{"formula": "Pd5Mn", "sg": "Cmmm", "xc": "HSE06", "volume [Å³ per atom]": 15.0}
{"formula": "GaZr6Sb", "sg": "Pm-3", "xc": "LDA", "volume [Å³ per atom]": 20.3}
{"formula": "ZnBe3Se4", "sg": "P-43m", "case": "under an applied pressure of 2.5 GPa", "xc": "PBEsol", "volume [Å³ per atom]": 17.6}
{"formula": "Mo6Ta2TiZr", "sg": "Amm2", "case": "-1% (001) biaxial strain", "xc": "r²SCAN", "volume [Å³ per atom]": 16.5}
{"formula": "Ti3La4O12", "sg": "R-3", "case": "+1.5% (0001) biaxial strain", "xc": "PBEsol", "volume [Å³ per atom]": 12.3, "expt.": "unstrained Ti3La4O12 (R-3): volume = 12.33 Å³/atom (diffraction)"}
{"formula": "ThOsH6", "sg": "R-3m", "case": "at 6 GPa", "xc": "PBEsol", "volume [Å³ per atom]": 7.9}
{"formula": "MoWV2Si4", "sg": "Pmm2", "xc": "HSE06", "remark": "doubtful: it relaxed to a cell whose proportions differ from the given one's by over 8%", "volume [Å³ per atom]": 13.8}
{"formula": "Ag2Cu", "sg": "I4/mmm", "xc": "TM", "volume [Å³ per atom]": 15.0}
{"formula": "SnAgBaNaS4", "sg": "I-4", "case": "under an applied pressure of 1 GPa", "xc": "r²SCAN", "volume [Å³ per atom]": 25.2}
{"formula": "black P", "sg": "Cmce", "xc": "LDA", "volume [Å³ per atom]": 17.6, "expt.": "volume = 19.03 Å³/atom (293 K, diffraction)"}
{"formula": "Al3Ga2As5", "sg": "Cm", "case": "-0.8% uniaxial deformation along [100]", "xc": "GFN1-xTB (tight binding)", "volume [Å³ per atom]": 22.5}
{"formula": "PbSn3Se2S2", "sg": "Cmmm", "xc": "PBEsol", "volume [Å³ per atom]": 25.5}
{"formula": "W3MoS3Se5", "sg": "P3m1", "xc": "GFN1-xTB (tight binding)", "remark": "doubtful: it relaxed to a cell whose proportions differ from the given one's by over 8%", "volume [Å³ per atom]": 18.2}
{"formula": "SnLuSbO6", "sg": "P312", "xc": "r2SCAN+D3(BJ)", "volume [Å³ per atom]": 12.6}
{"formula": "MgSiO3", "sg": "Pm-3m", "xc": "LDA", "volume [Å³ per atom]": 8.4, "expt.": "MgSiO3 (Pbca): volume = 10.43 Å³/atom (diffraction)"}
{"formula": "Mn3V6Ti2Hf", "sg": "Immm", "case": "-1.2% (001) biaxial strain", "xc": "HSE06", "volume [Å³ per atom]": 13.3}
{"formula": "PtRhTi2", "sg": "P4/mmm", "xc": "HISS", "volume [Å³ per atom]": 14.8}
{"formula": "ZnCuTiMg", "sg": "F-43m", "xc": "LDA", "volume [Å³ per atom]": 14.3}
{"formula": "β-Sn3N4", "sg": "P63/m", "xc": "PET-MAD-S 1.6 (machine-learned potential)", "volume [Å³ per atom]": 16.8}
{"formula": "As4Se5", "sg": "P21/m", "xc": "rVV10", "volume [Å³ per atom]": 28.2}
{"formula": "Rb2LiScF6", "sg": "Fm-3m", "xc": "PET-MAD-S 1.6 (machine-learned potential)", "volume [Å³ per atom]": 14.3}
{"formula": "Hf2GeN", "sg": "P63/mmc", "xc": "r²SCAN", "volume [Å³ per atom]": 15.2}
{"formula": "Ga2S2Se", "sg": "Cc", "case": "-1% (001) biaxial strain", "xc": "PBEsol", "volume [Å³ per atom]": 22.2}
{"formula": "SnGe5P6", "sg": "Cm", "case": "under an applied pressure of 6 GPa", "xc": "r2SCAN+D3(BJ)", "volume [Å³ per atom]": 20.1}
{"formula": "MgTa2O6", "sg": "P42/mnm", "case": "+3% biaxial strain in the (001) plane", "xc": "r²SCAN", "volume [Å³ per atom]": 11.9, "expt.": "unstrained MgTa2O6 (P42/mnm): volume = 11.38 Å³/atom (diffraction)"}
{"formula": "FeInCaF6", "sg": "P312", "xc": "r2SCANh", "volume [Å³ per atom]": 17.6}
{"formula": "HfSn2S4Se2", "sg": "P-3m1", "xc": "rVV10", "volume [Å³ per atom]": 24.5}
{"formula": "WMoS2Se2", "sg": "Cm", "xc": "r2SCAN+rVV10", "volume [Å³ per atom]": 19.4}
{"formula": "Ga4Mo2Ti5Hf", "sg": "C2/m", "case": "+2.4% (001) biaxial strain", "xc": "HSE06", "volume [Å³ per atom]": 16.5}
{"formula": "AlMg2Li3Y3La3", "sg": "Imm2", "xc": "MACE-MPA-0 (machine-learned potential)", "volume [Å³ per atom]": 27.8}
{"formula": "Hf2ZrRh", "sg": "P4/mmm", "case": "+1.6% uniaxial strain along [110]", "xc": "r²SCAN", "volume [Å³ per atom]": 19.8}
{"formula": "ZrGe2S5Te", "sg": "Cm", "xc": "r2SCAN+rVV10", "volume [Å³ per atom]": 23.5}